Simulation summary

PBE predicts that CoPd (R-3m) has a density of states within about 0.2 eV of the Fermi level of 1.164 states/eV per atom, a mean Fermi velocity of 3.390 10⁵ m/s, a spin polarisation near the Fermi level of -75.60 % and a largest spin moment on one atom of 1.924 μB. In the lab, CoPd (alloy, Fm-3m) shows an ordered moment of 2 μB (for Co, neutron diffuse scattering).

PBEsol predicts that the diplatinum silicide(100) surface (I4/mmm) (thickness t = 9.8 Å) has a density of states within about 0.2 eV of the Fermi level of 0.417 states/eV per atom.